formula; space group; system; functional; remark; result; experiment
ZrI4 (zirconium tetraiodide); #15; biaxially strained by -2.25% in the (001) plane, cell otherwise fixed; PBE+D3(BJ); -; "average nearest-neighbour interatomic distance 2.776 Å; minimum distance from Zr to its nearest neighbors 2.708 Å; first-shell Zr bond distance (max.) 3.009 Å"; -
B2 rubidium bromide; -; uniaxial [110] strain of +2.25%; SevenNet-l3i5+D3(BJ) (machine-learned potential); -; volume 35.2 Å³/atom; unstrained RbBr (Fm-3m): volume = 40.65 Å³/atom (diffraction)
Al1 As1 B1 Sb1; #25; -; r²SCAN; -; theoretical band gap 0.00 eV; -
La2 O6 Sc1 Y1; #156; -; r²SCAN; doubtful; electron effective mass m* 1.64 mₑ; -